First-principles data

Compound & Space group & System & Functional & Result & experiment \\
\hline
Sn$_{2}$TiS$_{2}$Se$_{4}$ & P$\bar{3}$m1, trigonal & -1.5% equibiaxial strain in (0001) & rVV10 & energy relative to the unstrained cell 4.332 meV/atom; mean in-plane stress, positive in tension -1.869 GPa & - \\
ordered W$_{0.5}$Mo$_{0.5}$Co & Cmmm, orthorhombic & using the TaMoCo$_{2}$ cell parameters & HSE06 & magnetic moment 1.0 μB/atom & - \\
indium niobate & Cmmm, orthorhombic & - & LDA & volume 12 Å³/atom & InNbO4 (P2/c): volume 11.96 Å³/atom (diffraction) \\
VAl$_{2}$ & P6/mmm, hexagonal & - & PBEsol+DMFT & largest lasting moment of a d shell in the paramagnet 0.761 μB; largest instantaneous moment of a d shell 2.063 μB; mass enhancement of the quasiparticles 1.675 & - \\
dihafnium silicide & I4/mcm, tetragonal & -1% strain applied along the [110] axis & PBEsol & volume 18 Å³/atom & - \\
ordered Sr$_{2}$SBr$_{0.5}$Cl$_{1.5}$ & Cm, monoclinic & - & r2SCAN & static dielectric constant 7 & - \\
IrC2 & Immm & - & LDA & volume 10 Å³/atom & - \\
wurtzite MgS & P63mc & started as wurtzite & PBEsol & shear modulus (Hill average) 17.81 GPa; Young's modulus (Hill average) 48.48 GPa; energy relative to the P42/mnm structure -29.22 meV/atom; Poisson's ratio (Hill average) 0.361; longitudinal speed of sound in a polycrystal 6.279 km/s & - \\